First-principles data

gamma-CuTi-type TiAg
functional: PET-MAD-S 1.6 (machine-learned potential)
average volume per atom: 17.2 Å³/atom
measured: TiAg (P4/mmm): volume 17.17 Å³/atom (diffraction)

VPd3 (Pm-3m), +0.8% biaxial strain in the (111) plane
functional: HSE06 hybrid DFT
remark: not the ground state
softest optical mode frequency at q = 0 (negative if unstable): 118.7 cm^-1